Simulation summary

TlScSe2 [R-3m] by DFT (r2SCAN) => density ρ 6.449 g/cm3, avg. NN distance r_NN 2.872 Å, cell length a 3.963 Å, unit-cell parameter c 23.13 Å, average Sc-site bond length (6 nearest neighbors) 2.735 Å; vs experiment: a = 3.937, c = 23.194 Å (powder)
Ge2Sc2Te5 [P-3m1, No. 164], +3% uniaxial strain parallel to [1-100] by rVV10 => hole effective mass m_h* harmonically averaged over directions 0.606 mₑ, total energy per atom referenced to zero strain 5.054 meV atom⁻¹, applied uniaxial stress (σ > 0 for tension) 1.801 GPa
HfTiVN3 [I4mm] by DFT (PBE) => electronic density of states near the Fermi level (within about 0.2 eV) 0.512 states/eV per atom
ordered Sn1.5Ge1.5N4 [Imm2, No. 44] by DFT (PBE) (remark: doubtful: the gap is so narrow that the bands may be inverted) => hole effective mass m_h* harmonically averaged over directions 0.772 mₑ
HgZn5S6 [P3m1, No. 156] by GLLB-SC => calculated band-gap energy 2.03 eV
Zn2SSe [P3m1] by GW (G0W0 from LDA) => calculated band-gap energy 2.12 eV
NbInO4 [C2/m, No. 12] by DFT (PBEsol) => V/N 14.2 Å³/atom; vs experiment: NbInO4 (P2/c): volume 11.96 Å³/atom (diffraction)
ordered Hf0.5Zr0.5F4 [C222, No. 21] by DFT (LDA) => V/N 11.3 Å³/atom
Zn4Cu2AuCo [Pmmm, No. 47] by DFT (PBEsol) => electronic density of states near the Fermi level (within about 0.2 eV) 0.446 states/eV per atom
ordered InP0.5As0.5 [P-4m2, No. 115] by optB88-vdW (remark: without LO-TO splitting) => highest Γ-point phonon frequency 279 cm⁻¹
CuNi2Co2 [R-3m, No. 166], -1.5% (0001) biaxial strain by DFT (PBEsol) => V/N 10.3 Å³/atom
trigonal Te [P3_121, No. 152] by PBE+D3 (remark: doubtful: the gap is so narrow that the bands may be crossed or inverted) => calculated min. direct gap 0.115 eV; vs experiment: band gap 0.34 eV (at 10 K, by optical absorption, on a single crystal)
Sc4Mn2In5 [Ibam] by DFT (PBE) => cell length a 9.093 Å, lattice parameter b 18.59 Å, unit-cell parameter c 5.615 Å
TiSnS [P3m1] by DFT (PBEsol) => V/N 19.0 Å³/atom
Pb2SSe [P4/mmm], +2% uniaxial strain along [001] by LAK => V/N 30.2 Å³/atom
GaAlNAs [Cm], Cm order with 58% unlike pairs by DFT (PBEsol) => density ρ 4.831 g/cm3, avg. NN distance r_NN 2.062 Å, cell length a 11.59 Å, lattice parameter b 7.110 Å, unit-cell parameter c 8.465 Å, conventional unit cell angle β 133.0 degrees